First-principles data

* AcOCl in P4/nmm, neutral O vacancy, 24-atom cell: DD-RSH-CAM calculated largest eigenvalue gap in the neighborhood of the Fermi level 4.572 eV, calculated occupied-unoccupied gap 2.343 eV
* D019 Fe3Sn in P63/mmc, Mg substituting for Fe, 1 in 18: GAM near-Fermi-level density of states (DOS, window half-width ≈ 0.4 eV) 0.759 states/eV per atom, spin polarisation of the electronic states near the Fermi level -58.29 %, total magnetic moment per cell 45.83 Bohr magnetons, highest spin magnetic moment among all atomic sites 2.778 Bohr magnetons
* Tl4InI5, (010) film, thickness of about 10 Å, with substitution of the outermost In by Au: N12 calculated Eg^dir 1.347 eV
* CsTaAs2O8 in C2/m, #12: DFT-PBEsol maximum phonon frequency at Γ (simulation cell) 989.5 1/cm
* Ti2SbS in R3m, neutral Sb interstitial, 52-atom cell, from the pure elements: DFT-r2SCAN defect formation energy 5.8 eV
* NbNi4Al5 in P4/mmm, #123: r2SCAN+rVV10 near-Fermi-level density of states (DOS, window half-width ≈ 0.2 eV) 0.377 states/eV per atom
* chalcopyrite CuBSe2 in I-42d, Ru substituting for Cu, 1 in 8: DFT (LDA) calculated occupied-unoccupied gap 0.000 eV
* fluorite-type nickel disilicide, (311)-oriented surface, t_film = 4.9 Å: DFT-HSE06 (remark: doubtful: it includes the strain energy of another functional's geometry) surface energy σ 1.6 J m⁻²
* TiTaSb in I4/mmm, (001) surface, 14.3 Å film: DFT-HSE06 calculated electronic band gap 0.0 eV
* La3Co2Ge4 in C2/m, #12, Si replacing Ge (3-fold site), site fraction 1/12: DFT-HSE06 near-Fermi-level density of states (DOS, window half-width ≈ 0.4 eV) 0.355 states/eV per atom
* La2PdCuGe2 in P-6m2, Si substituting for Ge (next to 3 Pd), 12.5% Si: DFT-r2SCAN lattice constant a 4.298 Å, c-axis lattice parameter 8.482 Å, average bond length at the dopant site (3 nearest neighbors) 2.419 Å, change in cell volume per atom -0.322 %
* CaY8 in I4/mmm, #139, (110)-oriented surface, t_film = 7.5 Å: PET-MAD-S 1.6 (machine-learned potential) surface energy σ 1.1 J m⁻²
* Ba2LaRuO6 in P-1, #2: N12 (remark: not the ground state; doubtful: differences from other cells or methods may come from unequal k-meshes, smearings or other settings) highest spin magnetic moment among all atomic sites 1.920 Bohr magnetons [experiment: ordered moment = 1.96 μB (powder, for Ru, neutron diffraction)]
* Ba2CdPoO6 in Fm-3m, #225, P replacing Po, site fraction 1/4: AM05 calculated largest eigenvalue gap in the neighborhood of the Fermi level 1.289 eV, calculated occupied-unoccupied gap 0.000 eV
* Co3PtCu3 in R3m, #160, (11-20)-oriented surface, t_film = 5.1 Å: DFT-PBEsol calculated electronic band gap 0.0 eV
* Sr6Te4SSe in C2/m: DFT-HSE06 V/N 35 Å3/atom
* SrIr2As2 in I4/mmm, #139, (100)-oriented surface, t_film = 4.0 Å: DFT-HSE06 near-Fermi-level density of states (DOS, window half-width ≈ 0.2 eV) 0.738 states/eV per atom
* L10 CoPt, Mn replacing Co, 6.25% Mn substitution: DFT-PBEsol near-Fermi-level density of states (DOS, window half-width ≈ 0.4 eV) 1.173 states/eV per atom, spin polarisation of the electronic states near the Fermi level -48.37 %, total magnetic moment per cell 37.25 Bohr magnetons, highest spin magnetic moment among all atomic sites 3.358 Bohr magnetons
* Sc2In3AlN6 in P2/m, #10, P replacing N (next to 2 Al, 3 In and 1 Sc), site fraction 1/12: RS-DDH calculated largest eigenvalue gap in the neighborhood of the Fermi level 0.874 eV, calculated occupied-unoccupied gap 0.874 eV
* CoNiCu3, (11-20) film, thickness of about 7 Å, with substitution of the outermost Co by Ru: BLYP net magnetic moment μ 0.3 μB/atom
* MgCdZnTe3 in Imm2, #44, (010)-oriented surface, t_film = 6.7 Å: HISS calculated Eg^dir 2.876 eV
* Ca2ZnGa3Al4 in P-4m2, #115, neutral Ga vacancy (4-fold site), calculated in a cell of 30 atoms: r2SCAN+D4 near-Fermi-level density of states (DOS, window half-width ≈ 0.4 eV) 0.284 states/eV per atom
* Sr3Ag2Ga7 in C2/m, #12, neutral Ga vacancy (site 1 of 3), 36-atom supercell, referenced to the pure elements: DFT-PBEsol defect formation energy 1.4 eV
* CaPdGa2Ge in I4mm, #107, (100)-oriented surface, t_film = 6.2 Å: DFT-r2SCAN near-Fermi-level density of states (DOS, window half-width ≈ 0.2 eV) 0.467 states/eV per atom